{"compound": "CsInCdBr6", "space_group": "P312, trigonal", "method": "MACE-MPA-0 (machine-learned potential)", "bulk modulus [GPa]": 12}
{"compound": "Sr2MnSeO6", "space_group": "I4/m", "method": "PBEsol", "remark": "not the ground state; without LO-TO splitting", "highest zone-center phonon [cm-1]": 643}
{"compound": "KInF2Cl2", "space_group": "P4/mmm", "method": "HSE06", "density [g/cm³]": 3.030, "mean distance to the nearest neighbour [Å]": 2.435, "lattice constant a [Å]": 4.192, "lattice constant c [Å]": 8.195, "mean distance from the K site to its 8 nearest neighbours [Å]": 3.382}
{"compound": "MgYAuGa", "space_group": "F-43m, cubic", "method": "HSE06", "lowest optical phonon at the zone centre (negative if imaginary) [cm⁻¹]": 82.59}
{"compound": "Pb5Si2C", "space_group": "Cmm2, orthorhombic", "method": "optB88-vdW", "formation energy [eV/atom]": 0.47}
{"compound": "CaNi2Al", "space_group": "R-3m", "method": "rSCAN", "density of states within about 0.2 eV of the Fermi level [states/eV per atom]": 0.576, "mean Fermi velocity [10⁵ m/s]": 4.788}
{"compound": "SrMg2PtCd", "space_group": "I4mm, tetragonal", "system": "keeping the SrMg2PtIn lattice", "method": "OFR2", "theoretical band gap [eV]": 0.00}
{"compound": "BaMg2CdGa", "space_group": "I4mm, tetragonal", "method": "PET-MAD-S 1.6 (machine-learned potential)", "remark": "without LO-TO splitting", "highest zone-center phonon [cm-1]": 209}
{"compound": "HfTiAu2", "space_group": "P4mm", "system": "-1.5% biaxial strain in the (001) plane", "method": "r2SCAN+D3(BJ)-ATM", "density of states within about 0.2 eV of the Fermi level [states/eV per atom]": 0.480, "mean Fermi velocity [10⁵ m/s]": 4.693, "energy relative to the unstrained cell [meV/atom]": 5.005, "mean in-plane stress, positive in tension [GPa]": -2.947}
{"compound": "CaBi2ZrO6", "space_group": "R3, rhombohedral", "system": "at a pressure of 1.5 GPa", "method": "r2SCAN", "change in volume [%]": -2.107}
{"compound": "InGaSe2Te", "space_group": "Cm", "system": "-1.5% biaxial strain in the (001) plane", "method": "r2SCAN+D3(BJ)", "lattice constant a [Å]": 6.869, "lattice constant b [Å]": 3.969, "lattice constant c [Å]": 20.14, "density [g/cm³]": 5.722, "mean distance to the nearest neighbour [Å]": 2.545, "shortest distance from Ga to its first shell of neighbours [Å]": 2.325}
{"compound": "sodium hexafluorotantalate (NaTaF6)", "space_group": "Fm-3m, cubic", "method": "PBEsol", "bulk modulus [GPa]": 24, "experiment": "bulk modulus = 14.47 GPa (high-pressure powder diffraction)"}